Calculations on GeLuNi4 [F-43m] with DFT-PBEsol yield a softest optical mode frequency at q = 0 (negative if unstable) of 48.28 cm^-1.
Calculations on CrC [Fm-3m] (+1.6% biaxial strain in the (110) plane, other dimensions held) with SOGGA yield a N(E) within ~0.2 eV of EF of 1.103 states/eV per atom, a ⟨vF⟩ of 2.672 10⁵ m/s, a spin polarization ratio near the Fermi energy of 42.01 %, a largest on-site spin moment of 0.878 Bohr magnetons, a strain-induced change in total energy of 6.924 meV/atom and an average in-plane stress (tensile positive) of 9.307 GPa.
With HSEsol, we obtain for Al3La2Pt [R-3m] (pressurized to 1 GPa) a volume per atom of 20.5 Å³ per atom.
Calculations on CaPt2SnV [I-4m2] with PET-OMat-S (machine-learned potential) yield a K0 of 95 GPa.
Calculations on CdMn2O6Ti [R3] with DFT-HSE06 yield a calculated bandgap energy of 2.27 eV.
With PET-OMat-S (machine-learned potential), we obtain for MgPd2Ru [P4/mmm] a K0 of 142 GPa.
With DFT-HSE06, we obtain for CaO4W [P2/c] a calculated bandgap energy of 4.87 eV.
With PBEsol+DMFT, we obtain for NiPt5Fe2 [I4/mmm] (-3.6% biaxial strain in the (001) plane, other dimensions held) a max. long-lived d moment (PM state) of 2.702 Bohr magnetons and a largest unscreened (instantaneous) d-shell local moment of 2.890 Bohr magnetons.
Calculations on Al2Au2CuHf2Zn [P-4m2] with GAM yield a calculated bandgap energy of 0.00 eV.
Experiment gives unstrained Al5C3N (P63mc) a volume of 11.22 Å³/atom (diffraction). With PET-MAD-S 1.6+D3(BJ) (machine-learned potential), we obtain for Al5C3N [P63mc] (-1% biaxial strain in the (0001) plane) a volume per atom of 11.0 Å³ per atom.
With DFT-PBEsol, we obtain for IrCu8 [I4/mmm] a N(E) within ~0.2 eV of EF of 0.470 states/eV per atom, a Hill-averaged shear modulus GH of 60.94 GPa, a modulus of elasticity (Hill average) of 164.9 GPa, a second-order elastic constant C11 of 301.9 GPa, a second-order elastic constant C12 of 98.07 GPa and a second-order elastic constant C13 of 164.8 GPa.
Calculations on SSnTe [R-3m] (lattice parameters set to TiSTe values) with r²SCAN+D3(BJ) yield a nearest-neighbor distance averaged over all atoms of 2.686 Å and a mean Sn-site bond distance (CN = 3) of 2.543 Å.
Experiment gives unstrained MgO (magnesia, Fm-3m) a density of 3.58 g/cm³. With DFT-r2SCAN, we obtain for periclase (MgO) (+0.8% uniaxial deformation along [110]) a crystallographic density Dx of 3.583 g/cm^3, a nearest-neighbor distance averaged over all atoms of 2.097 Å, a smallest first-neighbour distance of oxygen of 2.097 Å, a longest O–X distance (X = first-shell neighbor) of 2.110 Å and a ⟨ε⊥⟩ of -0.134 %.
Calculations on Al2O7Si2 [C2/m] with MACE-MPA-0 (machine-learned potential) yield a Hill-averaged shear modulus GH of 61.88 GPa, a modulus of elasticity (Hill average) of 165.7 GPa, a maximum phonon frequency at Γ (simulation cell) of 1221 cm^-1, a ν_VRH of 0.339, a polycrystalline longitudinal elastic wave velocity vl of 8.740 km s⁻¹ and an isotropic aggregate VS of 4.314 km s⁻¹.
Experiment gives OZn (wurtzite, P63mc) a thermal conductivity of 0.54 W/(cm K) (300 K). Calculations on B3 OZn with DFT-PBEsol (remark: doubtful) yield a mean κ_lat (T = 300 K) of 50.88 W/m-K and an average lattice thermal conductivity of the isotopically pure crystal at room temperature of 56.98 W/m-K.
Calculations on BaHN [Cmcm] with DFT-r2SCAN yield a volume per atom of 18.2 Å³ per atom.